- C10H12N2O8S2 (P-1), -2% biaxial strain in the (001) plane: HSE06+D3 calculated band-gap energy 5.10 eV
- CrAu5 (Pm): r2SCAN (remark: doubtful: it includes the strain energy of another functional's geometry) formation enthalpy -0.03 eV atom⁻¹
- Ba2UCdO6 (Fm-3m): HSE06 calculated band-gap energy 3.66 eV
- Mn2AlAu (P4/mmm), constrained to the Mn2AlZn lattice: r2SCAN calculated band-gap energy 0.00 eV
- SrBi2O4 (C2/m), biaxial ε∥ = -3%, (100) plane: r²SCAN+D3(BJ) me* 0.56 m_0
- Ti3TaCo4Al4 (Pmm2), -0.5% biaxial strain in the (001) plane: r2SCAN V/N 13.6 A^3/atom
- Mg2Ge2BiSb3 (C2): PET-MAD-S 1.6 (machine-learned potential) (remark: without LO-TO splitting) highest phonon wavenumber at q = 0 (without LO–TO splitting) 262 cm⁻¹
- Xe (Im-3m): LDA median of the optical transition energies 9.540 eV
- NiCo2Pd (P3m1): rMS-RPBEl calculated band-gap energy 0.00 eV
- TaCoCu4 (F-43m): MACE-MPA-0 (machine-learned potential) V/N 12.3 A^3/atom
- SbAsTe3 (P2_1/m): optB88-vdW calculated band-gap energy 0.31 eV
- VNiSb (Pnma), on the lattice of VNiAs: HSE06 calculated band-gap energy 0.00 eV
- NbPt3S3Se5 (P3m1), [0001] axis strained uniaxially by +1.5%: HSE06+D3(BJ) density of states within about 0.4 eV of the Fermi energy 0.230 states/eV per atom
- BeSnSi2As4 (I-4): PBEsol formation enthalpy 0.08 eV atom⁻¹
- NbRu5CoAl5 (I-4m2): TASK density of states within about 0.4 eV of the Fermi energy 0.503 states/eV per atom
- HgCdSeTe (P-4m2): M06-SX calculated band-gap energy 0.66 eV
- In2Al6P5As3 (P3m1): r2SCAN formation enthalpy -0.59 eV atom⁻¹
- LaSc3Co4Ge2Si2 (I4mm), -3% biaxial strain in the (001) plane: r2SCAN (remark: doubtful: the gap is so narrow that the bands may be crossed or inverted) calculated direct gap Eg,dir 0.199 eV
- α-CO (P213), -3.6% uniaxial strain along [001]: DD-RSH-CAM strong-absorption onset (α = 10 μm⁻¹) 12.95 eV, R(589 nm) 1.554 %, n at 589 nm 1.285, optical extinction coefficient at a wavelength of 589 nm 0.000, n at 193 nm 1.316, optical extinction coefficient at a wavelength of 193 nm 0.000 [observed: CO (P213): refractive index 1.3 (film, at 632.8 nm, 20 K, laser interferometry)]
- Hf4N2AsS (P-6m2), constrained to the Hf4C2AsS lattice: LDA density of states within about 0.2 eV of the Fermi energy 0.362 states/eV per atom
- alpha-B2O3 (P3121), started as P31: BLYP (remark: doubtful: it includes the strain energy of another functional's geometry) structural energy difference relative to the P3121 form -0.05 meV atom⁻¹
- TaPt8 (I4/mmm): PBEsol formation enthalpy -0.42 eV atom⁻¹
- Ga6AlN2Sb5 (Cm): HSE06 calculated band-gap energy 0.00 eV
- TiWMn (I4mm), biaxial ε∥ = -1%, (110) plane: SCAN calculated band-gap energy 0.00 eV